First-principles data

Crystal	Space group	Functional	Result	observed
alpha-SeSn	Pnma, no. 62	GW (G₀W₀@r2SCAN)	calculated smallest direct band-gap energy E_g,dir 1.52 eV; quasiparticle weight at the valence band maximum 0.77; quasiparticle weight at the conduction band minimum 0.79; calculated energy gap including spin-orbit interaction 1.25 eV; calculated minimum direct band gap with spin-orbit coupling 1.50 eV	smallest direct gap 1.07 eV (orthorhombic (GeS-type, Pnma), single crystal, 20 K, photoreflectance), band gap 0.9 eV (orthorhombic GeS type)
orthorhombic Mg₂MnNpO₈	Cmmm, no. 65	r2SCAN shifted to the HSE06 gap	index of refraction for a-polarized light (589 nm) 2.58; b-axis refractive index at 589 nm 2.20; n_c(589 nm) 3.35	-
monoclinic CrNiTe₄	P2/m, no. 10	r2SCAN+rVV10	mean atoms-in-molecules (AIM) charge on Ni 0.10 e; mean atoms-in-molecules (AIM) charge on Cr 0.93 e; mean atoms-in-molecules (AIM) charge on Te -0.26 e	-
tetragonal Cr₂FeV₃	P4/mmm, no. 123	r2SCAN	V 3d orbital occupancy per atom 3.9; mean energy of the filled vanadium 3d states measured from the Fermi level -1.82 eV; Cr 3d orbital occupancy per atom 5.2; mean energy of the filled chromium 3d states measured from the Fermi level -1.70 eV; Fe 3d orbital occupancy per atom 6.8; mean energy of the filled iron 3d states measured from the Fermi level -2.75 eV	-
VCl5	P-1	r2SCAN+rVV10	calculated E_gap 1.15 eV	-
tetragonal CrMn₂V₃	P4/mmm, no. 123	r2SCAN	abs. cross section per particle volume (small sphere in water, 400–700 nm) 8.2 μm²/μm³; abs. cross section per particle volume (small sphere in water, 700–1350 nm) 5.6 μm²/μm³	-
VAlGe	Fdd2	r2SCAN	Ge 4p orbital occupancy per atom 2.9; mean energy of the filled germanium 4p states measured from the Fermi level -3.72 eV	-
Ba2Cu(PO4)2	C2/m	r2SCAN+U	Ba 5p orbital occupancy per atom 5.9; occupied Ba 5p band center relative to the valence band maximum -10.17 eV; Cu 3d orbital occupancy per atom 9.2; occupied Cu 3d band center relative to the valence band maximum -3.34 eV; P 3p orbital occupancy per atom 1.1; occupied P 3p band center relative to the valence band maximum -4.74 eV	-
hexagonal C₂Hf₄InSi	P6̄m2, no. 187	r2SCAN	density of states at the Fermi energy including spin-orbit interaction 0.34 per eV per atom	-
tetragonal As₂GaPd₇Te₂	I4/mmm, no. 139	r2SCAN	formation enthalpy -0.41 eV per atom	-
orthorhombic AlCuS₄Ti	Imma, no. 74	r2SCAN	worst-axis resistivity scaling figure of merit ρ_0 × λ 936 ×10⁻¹⁶ Ω m²	-
orthorhombic BIr	Cmcm, no. 63	r2SCAN	abs. cross section per particle volume (small sphere in water, 400–700 nm) 7.3 μm²/μm³; abs. cross section per particle volume (small sphere in water, 700–1350 nm) 2.9 μm²/μm³	-
tetragonal AgBaBi₂In	I4̄m2, no. 119	r2SCAN+rVV10	EFG V_zz (In) -1.07 ×10²¹ V/m²; EFG asymmetry parameter η at the In site 0.00; magnitude of the In quadrupole coupling constant 19.9 MHz; highest-frequency In NQR line 3.32 MHz; EFG V_zz (Bi) -41.6 ×10²¹ V/m²; EFG asymmetry parameter η at the Bi site 0.96	-
triclinic C₂₂H₃₄CoN₂O₂₀Zn	P1̄, no. 2	HSE06	largest sphere-integrated Co moment magnitude 2.62 μ_B	-
cubic Ca₆S₈Y	Fm3̄m, no. 225	r2SCAN	formation enthalpy -2.27 eV per atom	-
tetragonal IrLaSn₅	P4/mmm, no. 123	r2SCAN	EFG V_zz (La) 4.41 ×10²¹ V/m²; EFG asymmetry parameter η at the La site 0.00; magnitude of the La quadrupole coupling constant 22.0 MHz; highest-frequency La NQR line 4.71 MHz	-